When Sr2BiNbO6 (P4/mmm) is calculated with PBEsol (remark: doubtful: it includes the strain energy of another functional's geometry), the formation energy is -2.35 eV per atom.

When Mo$_{6}$CoIr (#200) is calculated with r2SCAN, the density of states within about 0.2 eV of the Fermi level is 0.971 states/eV per atom, the spin polarisation near the Fermi level is -13.76 % and the largest spin moment on one atom is 1.853 μB.

Experimentally, unstrained LaCrGe3 (hexagonal, P63/mmc) has a saturation moment per atom of 0.25 μB. When LaCrGe$_{3}$ (#194) (-1% biaxial strain in the (0001) plane) is calculated with revPBE, the net magnetic moment is 0.25 μB per atom.

When ordered Ge$_{0.3}$Si$_{0.7}$ (#119) is calculated with r2SCAN, the density is 3.301 g/cm³, the mean distance to the nearest neighbour is 2.377 Å, the lattice constant a is 3.893 Å, the lattice constant c is 27.52 Å and the mean distance from the Ge site to its 4 nearest neighbours is 2.416 Å.

When In2GaP3 (P3m1) is calculated with PBEsol, the volume is 23.6 Å³ per atom.

When ordered W$_{0.75}$Mo$_{0.25}$O$_{3}$ (#75) is calculated with PBE, the formation energy is -2.19 eV per atom.

Experimentally, unstrained AlTaO4 (C2/m) has a volume of 11.73 Å³/atom (diffraction). We ran PET-OMat-S (machine-learned potential) on AlTaO4 (I41md) (-1.5% biaxial strain in the (001) plane) and found that its volume is 10.4 Å³ per atom.

We ran PBEsol on BaFe$_{2}$PAs (#107) and found that its density of states within about 0.2 eV of the Fermi level is 0.556 states/eV per atom.

When Ca2ZrSnO6 (P4/mmm) is calculated with MACE-MPA-0 (machine-learned potential) (remark: without LO-TO splitting), the highest zone-center phonon frequency is 790 cm⁻¹.

Experiment gives Ni0.5Pt0.5 (alloy, Fm-3m) a saturation moment per atom of 0.22 μB (average moment per atom). When NiPt (#187) is calculated with PBE, the net magnetic moment is 0.52 μB per atom.

Measurements on MnTe (P63/mmc) find an ordered moment of 4.62 μB (for Mn, at 2 K, by neutron diffraction, on a single crystal). We ran r2SCAN on manganese telluride (#194) (-0.5% biaxial strain in the (0001) plane) (remark: doubtful: the result may owe much to the strain of another method's geometry) and found that its largest spin moment on one atom is 4.097 μB.

When ZrSiN2O (Cc) is calculated with PBEsol, the elastic Debye temperature is 493.3 K.

When Co3Fe (Pm-3m) is calculated with PBEsol, the density of states within about 0.2 eV of the Fermi level is 1.116 states/eV per atom, the mean Fermi velocity is 2.925 10⁵ m/s, the spin polarisation near the Fermi level is -53.71 %, the shear modulus (Hill average) is 97.70 GPa, the Young's modulus (Hill average) is 255.5 GPa and the elastic constant C11 is 290.9 GPa.

We ran PBEsol on Li$_{4}$TaIr$_{3}$O$_{8}$ (#166) and found that its formation energy is -1.28 eV per atom.

We ran SCAN on Re$_{3}$Mn$_{3}$In$_{2}$C$_{2}$ (#115) (-3% biaxial strain in the (001) plane) (remark: not the ground state) and found that its density of states within about 0.2 eV of the Fermi level is 0.657 states/eV per atom, its spin polarisation near the Fermi level is -26.71 % and its largest spin moment on one atom is 3.108 μB.

When MgZnO2 (R-3m) (-1.2% uniaxial strain along [0001]) is calculated with PBE+D3, the mean electron effective mass is 0.27 electron masses.